According to r2SCAN+rVV10, AlCuI₄ (space group I4̄) has an atomic volume of 35.4 A^3/atom.
In the lab, Al2Na2Si3O10 (C2) shows a volume of 12.96 Å³/atom (diffraction). At the DFT-r2SCAN level, Al₂Na₂Si₃O₁₀ (space group P1̄) shows an atomic volume of 10.1 A^3/atom.
At the DFT-r2SCAN level, SnRhMgLi (space group F4̄3m) shows an atomic volume of 16.2 A^3/atom.
When ZrK2F6 (Cmcm) is measured, the volume is 14.46 Å³/atom (diffraction). According to DFT-r2SCAN, ZrK₂F₆ (space group Pmn2₁) has an atomic volume of 16.5 A^3/atom.
In experiments on HfTe3O8 (Ia-3), the volume is 14.99 Å³/atom (diffraction). At the PBE0 level, HfTe₃O₈ (space group Ia3̄) shows an atomic volume of 15.6 A^3/atom.
At the DFT-r2SCAN level, GdLiO₂ (space group R3̄m) shows an atomic volume of 12.4 A^3/atom.
At the DFT-r2SCAN level, CaNaCs₂F₅ (space group Pmmm) shows an atomic volume of 19.8 A^3/atom.
At the r2SCAN+rVV10 level, Ca3La8N9H2 (space group C2/m) shows an atomic volume of 17.8 A^3/atom.
At the DFT-r2SCAN level, Sn₃Pd₂Ni₁₀Te₂ (space group I4mm) shows an atomic volume of 14.6 A^3/atom.
Measurements on PbO (Pbcm) find a volume of 19.08 Å³/atom (diffraction). According to optB86b-vdW, beta-PbO (space group Pbcm) has an atomic volume of 19.5 A^3/atom.
At the DFT-r2SCAN level, V₂RhInO₈ (space group C2/m) shows an atomic volume of 12.7 A^3/atom.
According to DFT-r2SCAN, SnTi₂C MAX phase (space group P6₃/mmc) has an atomic volume of 14.9 A^3/atom.